First-principles data

At the vdW-DF2 level, a Bi atom occupying a Se lattice site in Zr3Se2Te4 (P-3m1) (1-in-8 replacement) shows a DOS near EF (about ±0.4 eV) of 0.318 states/eV per atom. At the r²SCAN level, a neutral Ge-site vacancy in hafnium zirconium germanide (HfZrGe2) (R-3m) (supercell size: 52 atoms) shows a DOS near EF (about ±0.4 eV) of 0.249 states/eV per atom. At the PBEsol level, Ag10Te4SeS (C2) shows a DOS near EF (about ±0.4 eV) of 0.353 states/eV per atom and an Ag5Te2Se–Ag5Te2S mixing energy (C2/c endmembers as reference) of -0.048 meV atom⁻¹. According to r2SCAN+SOC, a Ta atom occupying a Nb lattice site (next to 3 Hf, 3 Mo and 6 Nb) in hafnium niobium molybdenum carbide (Hf3Nb2Mo3C4) (P3m1) (16.7% Ta substitution) has a DOS near EF (about ±0.4 eV) of 0.674 states/eV per atom. At the HSE06+D3(BJ) level, Br substituting for Se (site 2 of 6) in HfZr3Se6Te2 (P3m1) (1 in 18) shows a DOS near EF (about ±0.4 eV) of 0.208 states/eV per atom. According to PBEsol, FePt2Ni intermetallic (P4mm) has a DOS near EF (about ±0.4 eV) of 1.162 states/eV per atom, a spin polarization near the Fermi level of -25.70 % and a maximum site-projected spin moment of 2.851 μ_B. According to PBEsol, a Sn atom occupying a Bi lattice site in AuInBi intermetallic (C2/m) (1-in-8 replacement) has a DOS near EF (about ±0.4 eV) of 0.390 states/eV per atom. According to r²SCAN, MnFePtAl3 intermetallic (I4/mmm) has a DOS near EF (about ±0.4 eV) of 0.484 states/eV per atom, a spin polarization near the Fermi level of -33.46 % and a maximum site-projected spin moment of 3.363 μ_B. At the rMS-RPBEl level, a Pt atom occupying a Pd lattice site (site 2 of 2) in Fe3Pd2 intermetallic (P4/mmm) (25% Pt substitution) shows a DOS near EF (about ±0.4 eV) of 0.690 states/eV per atom, a spin polarization near the Fermi level of -54.64 %, a total spin magnetic moment of the cell of 19.21 μ_B and a maximum site-projected spin moment of 3.174 μ_B. At the HSE06 level, a neutral Y-site vacancy in Mg3Y3PdGa2 intermetallic (P31m) (supercell size: 27 atoms) shows a DOS near EF (about ±0.4 eV) of 0.616 states/eV per atom. According to r²SCAN, a Cr atom occupying a Ni lattice site in L12 Ni3Si (1-in-24 replacement) has a DOS near EF (about ±0.4 eV) of 0.516 states/eV per atom, a spin polarization near the Fermi level of -10.61 %, a total spin magnetic moment of the cell of 5.29 μ_B and a maximum site-projected spin moment of 2.761 μ_B. According to PBEsol+D3, B1 InAs has a DOS near EF (about ±0.4 eV) of 0.506 states/eV per atom. At the SCAN level, Mg2PtPd3 intermetallic (Cmmm) shows a DOS near EF (about ±0.4 eV) of 0.487 states/eV per atom. At the BEEF-vdW level, a neutral In antisite on the Te site in yttrium indium telluride (Y10In3Te3) (P-62m) (supercell size: 32 atoms) shows a DOS near EF (about ±0.4 eV) of 0.881 states/eV per atom. At the r2SCAN+SOC level, YPt2B2C (I4/mmm) shows a DOS near EF (about ±0.4 eV) of 0.297 states/eV per atom. At the HSE06 level, CSi2Ge (Pmn2_1) shows a DOS near EF (about ±0.4 eV) of 0.030 states/eV per atom. According to HSE12s, Si8CGe7 (Cm) has a DOS near EF (about ±0.4 eV) of 0.031 states/eV per atom. According to HISS, a neutral H interstitial in HfCoAs (Pnma) (24-atom cell) has a DOS near EF (about ±0.4 eV) of 0.281 states/eV per atom. At the MS-B86bl level, barium silver antimonide (BaAg4Sb2) (P4_2/mnm) shows a DOS near EF (about ±0.4 eV) of 0.252 states/eV per atom. At the r²SCAN level, a neutral Zn-site vacancy (14-fold site) in BaLa2Zn3 intermetallic (P4/mmm) (supercell size: 24 atoms) shows a DOS near EF (about ±0.4 eV) of 0.934 states/eV per atom. According to SOGGA, a neutral Ca-site vacancy (site 2 of 2) in calcium yttrium selenide (Ca4YSe5) (I4/mmm) (supercell size: 30 atoms) has a DOS near EF (about ±0.4 eV) of 0.103 states/eV per atom. At the r2SCAN+SOC level, a Ta atom occupying a Nb lattice site (4-fold site) in strontium niobium oxide (SrNb5O8) (P4/m) (1-in-10 replacement) shows a DOS near EF (about ±0.4 eV) of 0.167 states/eV per atom. At the HSE06 level, a Cs atom occupying a Ba lattice site (next to 12 Ag and 6 Au) in Ba2Au5Ag5 intermetallic (Pmmm) (1-in-4 replacement) shows a DOS near EF (about ±0.4 eV) of 0.316 states/eV per atom. According to SCAN+rVV10, a neutral Cu-on-Au antisite (next to 2 Cu and 6 Sn) in Au2CuSn3 (P312) (36-atom cell) has a DOS near EF (about ±0.4 eV) of 0.359 states/eV per atom. According to PBEsol+SOC, L21 MnRu2Sb has a DOS near EF (about ±0.4 eV) of 0.579 states/eV per atom, a maximum site-projected spin moment of 3.459 μ_B and a maximum absolute site-resolved orbital moment m_orb of 0.035 μ_B. As measured, it has an ordered moment of 4.4 μB (for Mn, neutron diffraction). At the vdW-DF level, a neutral interstitial N atom in barium lanthanum titanium oxide (BaLaTi2O6) (P4/mmm) (supercell size: 30 atoms) shows a DOS near EF (about ±0.4 eV) of 0.248 states/eV per atom. At the PBEsol level, Hf3ZrNi4Au2 (Amm2) shows a DOS near EF (about ±0.4 eV) of 0.632 states/eV per atom and a Hf2Ni2Au–Zr2Ni2Au mixing energy (P4/mbm endmembers as reference) of 0.817 meV atom⁻¹. According to r²SCAN, CrPt7 (Fm-3m) has a DOS near EF (about ±0.4 eV) of 1.233 states/eV per atom, a spin polarization near the Fermi level of 23.70 % and a maximum site-projected spin moment of 3.455 μ_B. According to r2SCAN+D3(BJ), a Ca atom occupying a La lattice site (17-fold site) in La3Ru2Zn9 intermetallic (C2/m) (1-in-6 replacement) has a DOS near EF (about ±0.4 eV) of 0.587 states/eV per atom. According to HSE06, Ni substituting for Co in La3Co2Sn7 (P2/m) (1 in 4) has a DOS near EF (about ±0.4 eV) of 0.431 states/eV per atom. At the r²SCAN level, Li substituting for Si in Nb5Si3 (P63/mcm) (1 in 12) shows a DOS near EF (about ±0.4 eV) of 0.608 states/eV per atom. According to HSE06, a neutral Ta-site vacancy in magnesium tantalum titanium nitride (Mg4Ta3TiN8) (R-3m) (supercell size: 32 atoms) has a DOS near EF (about ±0.4 eV) of 0.094 states/eV per atom.